Compound  Symmetry  Theory  Remark  ω<sub>max</sub>(Γ) [cm^-1]  experimental value
Bi2 Mn1 Te4  R-3m  GGA-PBEsol  without LO-TO splitting  149  -
ceria (CeO<sub>2</sub>)  -  GGA-PBE  without LO-TO splitting  417  highest zone-centre phonon = 465 cm⁻¹ (fluorite)
γ-CuI  -  LAK  without LO-TO splitting  108  highest zone-centre phonon = 133 cm⁻¹ (single crystal, 80 K, Raman)
K1 O3 Ta1  Pm-3m  r²SCAN+D3  without LO-TO splitting  539  highest zone-centre phonon = 546 cm⁻¹ (single crystal, 300 K, hyper-Raman scattering)
Mn2 O4 Zn1  I4<sub>1</sub>/amd  r²SCAN+U  without LO-TO splitting  670  highest zone-centre phonon = 679 cm⁻¹ (tetragonal spinel, ceramic, 300 K, micro-Raman scattering)
alpha′-Ga<sub>2</sub>S<sub>3</sub>  Cc  r²SCAN0  without LO-TO splitting  421  highest zone-centre phonon = 407 cm⁻¹ (powder, Raman scattering)
perovskite KCuF<sub>3</sub>  I4/mcm  r²SCAN  without LO-TO splitting  496  -
fluorite CdF<sub>2</sub>  -  HSE06+D3  without LO-TO splitting  312  highest zone-centre phonon = 315 cm⁻¹ (300 K, Raman scattering)
periclase (MgO)  -  B3LYP  without LO-TO splitting  372  highest zone-centre phonon = 396 cm⁻¹ (rocksalt, single crystal, 300 K, infrared spectroscopic ellipsometry)
KNb3O8  Cmcm  B3LYP  without LO-TO splitting  1000  -
Ag1 Au1 Te4  P2/c  vdW-DF-cx  without LO-TO splitting  164  highest zone-centre phonon = 158 cm⁻¹ (300 K, polarized Raman)
scheelite-type CaMoO4  I41/a  optB86b-vdW  without LO-TO splitting  866  highest zone-centre phonon = 877 cm⁻¹ (Raman spectroscopy)
zinc-blende HgSe  -  vdW-DF2  without LO-TO splitting  96  highest zone-centre phonon = 133 cm⁻¹ (90 K, Raman scattering)
rock-salt BaO  -  r²SCAN  without LO-TO splitting  103  highest zone-centre phonon = 146 cm⁻¹ (infrared TO mode)
NaCl-type SnTe  -  optB88-vdW  negative for an imaginary frequency, so the structure is unstable in this method; without LO-TO splitting  -50  zone-centre TO phonon = 3.2 meV (rock salt, 4 K)
scheelite-type PbMoO<sub>4</sub>  -  PET-MAD, harmonic, on a structure that the potential relaxed and DFT didn't  without LO-TO splitting  848  highest zone-centre phonon = 866 cm⁻¹ (powder, Raman)